Simulation summary

When karrooite (MgTi₂O₅) (biaxial ε_∥ = +2%, (001) plane) is calculated with SevenNet-l3i5 (machine-learned potential), the average volume per atom is 12.0 Å3/atom. In the lab, unstrained MgTi2O5 (Cmcm) shows a volume of 11.37 Å³/atom (diffraction). We ran vdW-DF on rhombohedral Al1 Li2 Sb1 Zn2 (R3m, no. 160) and found that its average volume per atom is 20.4 Å3/atom.